HISS predicts that a neutral Pd vacancy in FePd2Ni5 in I4/mmm (32-atom cell) (remark: doubtful: the cells may be in different spin or electronic states, so their differences needn't come from the stated change) has an electronic DOS in a window of about ±0.4 eV centered on the Fermi energy of 0.222 states/eV per atom, a degree of spin polarisation around E<sub>F</sub> of -7.79 %, a total spin moment per cell of 32.05 μ_B and a highest spin moment of any atom of 3.316 μ_B.
r2SCAN gives TiFeSi in Pnma an electronic DOS in a window of about ±0.4 eV centered on the Fermi energy of 0.401 states/eV per atom.
HSE06 gives a neutral N interstitial in La2Pt2Pd4B in I4/mmm (36-atom cell) an electronic DOS in a window of about ±0.4 eV centered on the Fermi energy of 0.225 states/eV per atom.
HSE06 gives a neutral vanadium-on-Ti antisite defect in cubic TiV<sub>3</sub> in Fm-3m, cubic (32-atom simulation cell) an electronic DOS in a window of about ±0.4 eV centered on the Fermi energy of 1.289 states/eV per atom.
r2SCAN predicts that PuFe3B2 in P6/mmm (remark: doubtful: the cells may be in different spin or electronic states, so their differences needn't come from the stated change) has an electronic DOS in a window of about ±0.4 eV centered on the Fermi energy of 0.980 states/eV per atom, a degree of spin polarisation around E<sub>F</sub> of 58.48 % and a highest spin moment of any atom of 5.093 μ_B.
HSE06 predicts that W2RhCo in I4/mmm has an electronic DOS in a window of about ±0.4 eV centered on the Fermi energy of 0.384 states/eV per atom.
PBEsol predicts that cubic Ni<sub>3</sub>Si in Pm-3m, cubic has an electronic DOS in a window of about ±0.4 eV centered on the Fermi energy of 0.628 states/eV per atom.
r²SCAN+rVV10 predicts that substitutional Si on the Al site in monoclinic Ni<sub>5</sub>Al<sub>2</sub>Ge in C2/m, monoclinic (1/8 substitution) (remark: doubtful: the average over energy may be far from the value at the Fermi level itself, and can even change the other way) has an electronic DOS in a window of about ±0.4 eV centered on the Fermi energy of 0.528 states/eV per atom.
HSE06 gives a neutral Ca vacancy defect in orthorhombic CaLaNi<sub>4</sub>In<sub>2</sub> in Pmm2, orthorhombic (32-atom simulation cell) an electronic DOS in a window of about ±0.4 eV centered on the Fermi energy of 0.528 states/eV per atom.
AM05 gives substitutional Ta on the Ti site in tetragonal Ti<sub>2</sub>MoSb in P4/mmm, tetragonal (1/16 substitution) an electronic DOS in a window of about ±0.4 eV centered on the Fermi energy of 0.729 states/eV per atom.
rev-vdW-DF2 gives CaPtGe in P213 an electronic DOS in a window of about ±0.4 eV centered on the Fermi energy of 0.320 states/eV per atom.
HSE06 gives a neutral B-on-Ga antisite defect in tetragonal YRu<sub>2</sub>Ga<sub>2</sub>B in P4/mmm, tetragonal (24-atom simulation cell) an electronic DOS in a window of about ±0.4 eV centered on the Fermi energy of 0.247 states/eV per atom.
rVV10 gives trigonal Hf<sub>3</sub>S<sub>3</sub>Se<sub>2</sub>Te in P3m1, trigonal (remark: doubtful) an electronic DOS in a window of about ±0.4 eV centered on the Fermi energy of 0.197 states/eV per atom.
r2SCAN predicts that Co2FeSi in Fm-3m has an electronic DOS in a window of about ±0.4 eV centered on the Fermi energy of 0.389 states/eV per atom, a degree of spin polarisation around E<sub>F</sub> of -29.93 % and a highest spin moment of any atom of 3.055 μ_B. In the lab, it shows an ordered moment of 2.6 μB (L2_1 full Heusler, for Fe, 300 K, XMCD at L2).
TASK predicts that trigonal ordered TaSnS<sub>3.5</sub>Se<sub>0.5</sub> in P3m1, trigonal has an electronic DOS in a window of about ±0.4 eV centered on the Fermi energy of 0.272 states/eV per atom.
r²SCAN+SOC gives substitutional Pb on the Si site in tetragonal YRe<sub>4</sub>Si<sub>2</sub> in P4<sub>2</sub>/mnm, tetragonal (1/8 substitution) an electronic DOS in a window of about ±0.4 eV centered on the Fermi energy of 0.442 states/eV per atom.
r²SCAN+rVV10 predicts that substitutional Pd on the Mn site in C38-type MnAlGe (1/8 substitution) has an electronic DOS in a window of about ±0.4 eV centered on the Fermi energy of 0.373 states/eV per atom, a degree of spin polarisation around E<sub>F</sub> of 12.90 %, a total spin moment per cell of 17.93 μ_B and a highest spin moment of any atom of 2.950 μ_B.
r2SCAN predicts that substitutional Nb on the Sc site (7-fold site) in rhombohedral Sc<sub>4</sub>Ir<sub>3</sub> in R-3m, rhombohedral (1/16 substitution) has an electronic DOS in a window of about ±0.4 eV centered on the Fermi energy of 0.477 states/eV per atom.
rev-vdW-DF2 gives orthorhombic TaW<sub>2</sub>B<sub>4</sub> in Immm, orthorhombic an electronic DOS in a window of about ±0.4 eV centered on the Fermi energy of 0.323 states/eV per atom.
r2SCAN predicts that a neutral interstitial O atom in trigonal CuAl<sub>5</sub> in P-3m1, trigonal (24-atom simulation cell) has an electronic DOS in a window of about ±0.4 eV centered on the Fermi energy of 0.320 states/eV per atom.
OFR2 predicts that substitutional Hf on the Zr site in hexagonal ZrVB<sub>4</sub> in P6/mmm, hexagonal (1/4 substitution) has an electronic DOS in a window of about ±0.4 eV centered on the Fermi energy of 0.340 states/eV per atom.
HSE12 predicts that hexagonal TiNi<sub>3</sub>Ge<sub>2</sub> in P6<sub>3</sub>/mmc, hexagonal has an electronic DOS in a window of about ±0.4 eV centered on the Fermi energy of 0.427 states/eV per atom.
mBEEF gives substitutional Mo on the Nb site in tetragonal Nb<sub>2</sub>Ni in I4/mcm, tetragonal (1/16 substitution) an electronic DOS in a window of about ±0.4 eV centered on the Fermi energy of 1.020 states/eV per atom.
LDA predicts that a neutral Sc-on-Zn antisite defect in cubic Sc<sub>3</sub>ZnO in Pm-3m, cubic (40-atom simulation cell) has an electronic DOS in a window of about ±0.4 eV centered on the Fermi energy of 0.709 states/eV per atom.
r2SCAN gives a neutral Al-on-Ru antisite defect in cubic RuCoAl in F-43m, cubic (24-atom simulation cell) an electronic DOS in a window of about ±0.4 eV centered on the Fermi energy of 0.649 states/eV per atom, a degree of spin polarisation around E<sub>F</sub> of -36.99 %, a total spin moment per cell of 18.81 μ_B and a highest spin moment of any atom of 1.949 μ_B.
HSE06 predicts that substitutional Ge on the O site in tetragonal CuO in P4<sub>2</sub>/mmc, tetragonal (dopant: Ge, 5%) has an electronic DOS in a window of about ±0.4 eV centered on the Fermi energy of 0.311 states/eV per atom.
HSE06 gives a neutral Si vacancy defect (site 1 of 8) in triclinic Sn<sub>3</sub>Ge<sub>3</sub>Si<sub>8</sub> in P1, triclinic (42-atom simulation cell) an electronic DOS in a window of about ±0.4 eV centered on the Fermi energy of 0.113 states/eV per atom.
r2SCAN predicts that tetragonal LaPtGa<sub>2</sub>Al<sub>4</sub> in P4/mmm, tetragonal has an electronic DOS in a window of about ±0.4 eV centered on the Fermi energy of 0.202 states/eV per atom.
r2SCAN predicts that substitutional I on the Se site (site 3 of 4) in 6R-TaSe<sub>2</sub> in R3m, rhombohedral (1/16 substitution) has an electronic DOS in a window of about ±0.4 eV centered on the Fermi energy of 0.433 states/eV per atom.
HSE06 predicts that Al substituting for Zn in La6CoZn2 in P-62m (1 in 6) has an electronic DOS in a window of about ±0.4 eV centered on the Fermi energy of 0.963 states/eV per atom.
rev-vdW-DF2 gives CaZrIr4Si4 in P4/mmm an electronic DOS in a window of about ±0.4 eV centered on the Fermi energy of 0.311 states/eV per atom.
HSE06 gives monoclinic PtSTe in C2/m, monoclinic an electronic DOS in a window of about ±0.4 eV centered on the Fermi energy of 0.169 states/eV per atom.